Calculated properties

We ran PET-OMAD-S (machine-learned potential) on CaB2S4 (I4/m) and found that its volume is 17.9 Å³/atom.
In the lab, unstrained Ba4Ta2O9 (P63/m) shows a volume of 17.83 Å³/atom (diffraction). We ran PBEsol on hexagonal Ba4Ta2O9 (#176) (uniaxially strained by +1.2% along [1-100]) and found that its volume is 17.6 Å³/atom.
We ran PET-OMat-S (machine-learned potential) on tetragonal Ti2PtSiGe (#87) and found that its volume is 15.5 Å³/atom.
We ran r²SCAN+rVV10 on PbSiGe2 (Amm2) and found that its volume is 26.1 Å³/atom.
We ran r²SCAN+rVV10 on rhombohedral Nb4WSe10 (#160) (under biaxial strain of +1.5% in the (0001) plane) and found that its volume is 22.3 Å³/atom.
When trigonal Zn2Hg2SSe3 (#156) is calculated with PBEsol+U, the volume is 24.3 Å³/atom.
When full-Heusler Co2FeAl (under biaxial strain of +2.4% in the (110) plane) is calculated with PET-OMat-S (machine-learned potential), the volume is 11.9 Å³/atom.
Experiment gives unstrained NaSbO3 (R-3) a volume of 12.92 Å³/atom (diffraction). When orthorhombic NaSbO3 (#63) (uniaxially strained by +1% along [010]) is calculated with r2SCAN, the volume is 11.5 Å³/atom.
When V3Rh (Pm-3n) is measured, the volume is 13.54 Å³/atom (diffraction). We ran PET-OMat-S (machine-learned potential) on cubic V3Rh (#223) and found that its volume is 13.6 Å³/atom.
We ran HSE06 on orthorhombic Nb6Cr5Ni (#71) and found that its volume is 14.5 Å³/atom.
We ran PBEsol on TiVGe2Si2 (F222) and found that its volume is 13.9 Å³/atom.
When MoNi3 (Pmmn) is measured, the volume is 11.90 Å³/atom (diffraction). We ran EAM (force field) on hexagonal MoNi3 (#194) and found that its volume is 11.9 Å³/atom.
We ran PBEsol on trigonal AuCu3Sn4 (#164) (uniaxially strained by -1% along [11-20]) and found that its volume is 19.3 Å³/atom.
When inverse spinel Mg2TiO4 (Imma) is calculated with PBEsol, the volume is 10.7 Å³/atom.
When orthorhombic Fe5Al3 (#65) (uniaxially strained by -0.75% along [001]) is calculated with r2SCAN (remark: doubtful: it relaxed to a cell whose proportions differ from the given one's by over 8%), the volume is 12.4 Å³/atom.
We ran r2SCAN on Ti2Mo5Co (Pmmm) (+3% uniaxial strain along [100]) and found that its volume is 15.2 Å³/atom.
We ran HSE06 on monoclinic Rb2PbHfSe4 (#10) and found that its volume is 30.5 Å³/atom.
We ran MACE-MPA-0 (machine-learned potential) on trigonal Ti2SiWC4 (#156) and found that its volume is 12.3 Å³/atom.
We ran r2SCAN on Cs2SrTe2O8 (R-3m) and found that its volume is 19.5 Å³/atom.
We ran PET-OMat-S (machine-learned potential) on Sc6CuTeSe (P-6) and found that its volume is 21.0 Å³/atom.
When XeC2O4F2 (C2/m) (at 1 GPa) is calculated with rVV10, the volume is 15.7 Å³/atom.
Experiment gives YVO4 (I41/amd) a volume of 13.28 Å³/atom (diffraction). We ran LDA+U on YVO4 (I41/amd) and found that its volume is 12.9 Å³/atom.
When trigonal La3BiSe2 (#164) (under biaxial strain of +1% in the (0001) plane) is calculated with PBEsol, the volume is 30.0 Å³/atom.
When trigonal Zr3IrCo2 (#164) is calculated with SevenNet-l3i5 (machine-learned potential) (remark: not the ground state), the volume is 17.0 Å³/atom.
When rhombohedral BaGa2GeO6 (#146) (R3 ordering, 67% unlike pairs) is calculated with PBEsol, the volume is 13.9 Å³/atom.
We ran OFR2 on orthorhombic W6CoPtNi4 (#38) and found that its volume is 13.3 Å³/atom.
When trigonal MgZnMo2N4 (#164) (uniaxially strained by -1.2% along [0001]) is calculated with r2SCAN, the volume is 9.8 Å³/atom.
When unstrained C6NH6Br3 (P21/m) is measured, the volume is 14.00 Å³/atom (133 K, diffraction). When monoclinic C6NH6Br3 (#11) (under biaxial strain of -1% in the (001) plane) is calculated with MACE-MPA-0+D3(BJ) (machine-learned potential), the volume is 14.3 Å³/atom.
When rhombohedral Rh3Al4 (#166) is calculated with MS-PBEl, the volume is 14.7 Å³/atom.
We ran LDA+U on trigonal Li2PbF6 (#162) and found that its volume is 10.8 Å³/atom.
When orthorhombic CCl2F2 (#43) is calculated with HSE06+D3, the volume is 20.8 Å³/atom.
When rhombohedral Rh2Pt3 (#166) is calculated with TM, the volume is 14.5 Å³/atom.